Simulation summary

PBEsol run on alpha-CsCl in #221, -1.5% isotropic strain within the (111) plane finished: computed energy band gap = 5.19 eV [observed: unstrained CsCl (CsCl type, Pm-3m): band gap 8.3 eV (mostly low-temperature values)]
LDA run on Au5Bi in #155, uniaxial strain ε = +1.6% along [1-100] finished: computed energy band gap = 0.00 eV
PBEsol run on PdAu2In3 in R3m, at 4 GPa finished: computed energy band gap = 0.00 eV
HSE06@PBE run on ordered Hf0.75Zr0.25O2 in #2, P-1 ordering, 46% unlike pairs finished: computed energy band gap = 5.77 eV
HSE06@PBE run on PbSiC2 in #156, -3% isotropic strain within the (0001) plane finished: computed energy band gap = 1.09 eV
PBE0@PBE run on CdZn2SeTe2 in #8, (010)-plane biaxial strain: +2.4%, cell clamped out of plane finished: computed energy band gap = 1.90 eV
PBE run on GaAlWO6 in #113 finished: computed energy band gap = 1.38 eV
PBE0@PBE run on ordered Ge0.5Si0.5O2 in #109, under uniaxial strain of +2.25% in the [001] direction, other dimensions fixed finished: computed energy band gap = 5.31 eV
HSE06 run on Sr2HfSnO6 in #123 finished: computed energy band gap = 4.72 eV
vdW-DF2 run on Cr2F5 in #15, non-spin-polarized finished: computed energy band gap = 0.00 eV
r2SCAN run on Ti2NbTa2C5 in #160, uniaxial strain ε = -1.5% along [0001] finished: computed energy band gap = 0.00 eV
HSE06 run on Sc4HfGeSi2O14 in Cm, on the lattice of In4HfGeSi2O14 finished: computed energy band gap = 6.12 eV
HSE06@PBE run on ordered Hf0.5Zr0.5O2 in #7 finished: computed energy band gap = 6.02 eV
HSE06@PBE run on MgGeO3 in #155, under an applied pressure of 8 GPa finished: computed energy band gap = 4.88 eV [observed: MgGeO3 (Pbca) at ambient pressure: optical gap 5.68 eV (polycrystal, 295 K, diffuse reflectance)]
HSE06@PBE run on LaTaO4 in P2/c, on the lattice of YTaO4 finished: computed energy band gap = 5.95 eV
PBEsol run on rock-salt PbTe finished: computed energy band gap = 0.63 eV [observed: band gap 0.31 eV (cubic, 298 K)]
vdW-DF-cx run on W4S5Se3 in Pm finished: computed energy band gap = 0.83 eV
HSE06 run on InSb-I, under uniaxial strain of +1% in the [111] direction, other dimensions fixed finished: computed energy band gap = 0.00 eV [observed: unstrained InSb (F-43m): band gap 0.17 eV (298 K)]
HSE06@PBE run on ordered Mg0.75Zn0.25O in #47, applied [001]–[100] shear of +3.38% finished: computed energy band gap = 4.65 eV
PBEsol run on ordered Ga0.625Al0.375N in #156 finished: computed energy band gap = 2.45 eV
PBE0@PBE run on BaSrZr2O6 in #38 finished: computed energy band gap = 5.85 eV
HSE06 run on ordered Ti0.5Hf0.5O2 in #216 finished: computed energy band gap = 5.59 eV [observed: Ti0.5Hf0.5O2 (orthorhombic, Pbcn): optical gap 3.42 eV (nanostructure, nanocrystalline sputtered film, allowed indirect transition, optical transmission)]
PBE+U run on Pb3TiO5 in #140 finished: computed energy band gap = 1.71 eV
HSE06 run on Au2CdSnO4 in #99 finished: computed energy band gap = 0.00 eV
PBEsol run on AgIn3 in #194 finished: computed energy band gap = 0.00 eV
LDA run on ordered SnS1.25Se0.75 in #160, +1.6% isotropic strain within the (0001) plane finished: computed energy band gap = 0.50 eV [observed: unstrained SnS1.25Se0.75 (alloy, P-3m1): optical gap 1.71 eV (300 K, piezoreflectance)]
PBE0@PBE run on alpha-quartz SiO2, +2% isotropic strain within the (0001) plane finished: computed energy band gap = 8.17 eV [observed: unstrained SiO2 (quartz, P3121): band gap 9.0 eV (approximate)]
PBEsol run on SnSi5C4Ge2 in #146 finished: computed energy band gap = 0.43 eV
LDA run on Pb2ZrTiO6 in #87, -0.8% isotropic strain within the (001) plane finished: computed energy band gap = 2.03 eV
PBEsol run on NiCuAl3 in #156, under an applied pressure of 5 GPa finished: computed energy band gap = 0.00 eV
PBEsol run on L10 PtZn in #123, (001)-plane biaxial strain: -3.6%, cell clamped out of plane finished: computed energy band gap = 0.00 eV
HSE06@PBE run on GeP, 2D form, both in-plane lattice constants changed by +2.4% finished: computed energy band gap = 2.19 eV